Calculated properties

Crystal, Symmetry, System, Method, Calculated direct band gap [eV], lab value
CdSSeZn, Pmc2_1, +2.4% [010] uniaxial strain, DFT-PBEsol, 0.872, "Cd0.5Zn0.5S0.5Se0.5 (wurtzite, P63mc): band gap = 2.43 eV (film, 300 K, optical transmission)"
AlGa2P3, Cm, -, PBE0@PBE, 2.979, -